DFT results

Zr6MnRu3Ga2O2 in R-3m by DFT (PBEsol) -> bulk elastic modulus 187 GPa
Y5Ni2 in C2/c by DFT (r2SCAN) -> bulk elastic modulus 55 GPa
MnNb8O7 in P4/mmm by DFT (r2SCAN) -> bulk elastic modulus 246 GPa
ZrMoBC in Cmcm by DFT (r2SCAN) -> bulk elastic modulus 266 GPa
Mo3MnFe2NH2 in Fd-3m by DFT (r2SCAN) -> bulk elastic modulus 216 GPa
nickel manganite in P4_122 by r2SCAN+U -> bulk elastic modulus 179 GPa; vs lab value: NiMn2O4 (Fd-3m): bulk modulus = 206 GPa
CuCd2O3 in C2/c by r2SCAN+U -> bulk elastic modulus 147 GPa
Y2Fe2O5F2 in I4_1/amd by DFT (r2SCAN) -> bulk elastic modulus 171 GPa
CdFe2Te4 in I-4 by DFT (r2SCAN) -> bulk elastic modulus 25 GPa
Nb2Tc in I4/mmm by DFT (r2SCAN) -> bulk elastic modulus 225 GPa
Ta2Co3Ni in R-3m by DFT (r2SCAN) -> bulk elastic modulus 222 GPa
TiNb4Te2Se6 in P6_3/mmc by DFT (r2SCAN) -> bulk elastic modulus 69 GPa
MgMnGe in P4/nmm by DFT (r2SCAN) -> bulk elastic modulus 67 GPa
NaBiCu2F8 in I422 by r2SCAN+U -> bulk elastic modulus 69 GPa
Ta2Fe3Co in R-3m by DFT (r2SCAN) -> bulk elastic modulus 204 GPa
strontium yttrium oxide in P-6 by DFT (r2SCAN) -> bulk elastic modulus 114 GPa
wurtzite LiBr in P63mc by DFT (r2SCAN) -> bulk elastic modulus 21 GPa; vs lab value: LiBr (Fm-3m): bulk modulus = 23.8 GPa
CaMgCoNi3 in R3m by DFT (PBEsol) -> bulk elastic modulus 119 GPa
LuCu7O12 in Im-3 by DFT (r2SCAN) -> bulk elastic modulus 213 GPa
Mg5Te4S in I-4m2 by r2SCAN+rVV10 -> bulk elastic modulus 42 GPa
CaCoN in P4_2/mmc by DFT (r2SCAN) -> bulk elastic modulus 109 GPa
mercury selenide in P-3m1 by r2SCAN+D4 -> bulk elastic modulus 31 GPa; vs lab value: HgSe (F-43m): bulk modulus = 51.66 GPa (ultrasonic elastic constants)
La2CuFeO6 in P2_1/c by r2SCAN+U -> bulk elastic modulus 164 GPa
tungsten pentoxide in C2/c by r2SCAN+U -> bulk elastic modulus 135 GPa
LuScCr4Si4 in P4/mmm by DFT (r2SCAN) -> bulk elastic modulus 105 GPa
Fe2MoO6 in P-1 by r2SCAN+U -> bulk elastic modulus 54 GPa
MgSO3·5H2O in P1 by r2SCAN+rVV10 -> bulk elastic modulus 39 GPa
BaHgO2 in I4/mcm by DFT (r2SCAN) -> bulk elastic modulus 62 GPa
NiPdSi in P-62m by DFT (r2SCAN) -> bulk elastic modulus 205 GPa
Fe3N2S in Cmc21 by DFT (r2SCAN) -> bulk elastic modulus 121 GPa
BeCrN2 in R3m by DFT (r2SCAN) -> bulk elastic modulus 293 GPa
FeAlSi in Fdd2 by DFT (r2SCAN) -> bulk elastic modulus 176 GPa